DFT results

We ran GGA-PBEsol on Co3 Ru1 Si8 in No. 12 (at 1.5 GPa) and found that its volume is 13 Å³/atom.
When B2 N1 P1 in No. 187 is calculated with PBE+D3(BJ), the formation energy is 0.2 eV/atom.
When HgCl in I4/mmm (+2% biaxial strain in the (100) plane) is calculated with rev-vdW-DF2, the energy relative to the unstrained cell is 2.201 meV/atom and the mean in-plane stress, positive in tension is 0.677 GPa.
When In1 O8 Sc3 Zn2 in No. 8 (+1% biaxial strain in the (010) plane) is calculated with GGA-PBE, the longest distance from Zn to its first shell of neighbours is 2.081 Å and the strain normal to the (010) plane is -0.927 %.
As measured, unstrained SnO2 (cassiterite, P42/mnm) has a = 4.738, c = 3.187 Å and a density of 6.95 g/cm³ (single crystal). When rutile stannic oxide (+1% biaxial strain in the (001) plane) is calculated with GGA-PBEsol, the lattice constant a is 4.809 Å, the lattice constant c is 3.184 Å, the density is 6.796 g/cm³, the mean distance to the nearest neighbour is 2.067 Å, the shortest distance from O to its first shell of neighbours is 2.067 Å and the longest distance from O to its first shell of neighbours is 2.083 Å.
When La1 Mg1 Tl1 in No. 189 (+1.6% uniaxial strain along [11-20]) is calculated with r²SCAN (remark: doubtful), the density of states within about 0.2 eV of the Fermi level is 0.168 states/eV per atom.
In experiments on unstrained Ba2SnO4 (I4/mmm), the volume is 16.17 Å³/atom (diffraction). When K2NiF4-type barium orthostannate (-3% biaxial strain in the (110) plane) is calculated with MACE-MPA-0 (machine-learned potential), the volume is 16 Å³/atom.
We ran PBE+D3(BJ) on Bi1 Hg1 P1 Zn2 in No. 99 (remark: doubtful) and found that its density of states within about 0.2 eV of the Fermi level is 0.299 states/eV per atom.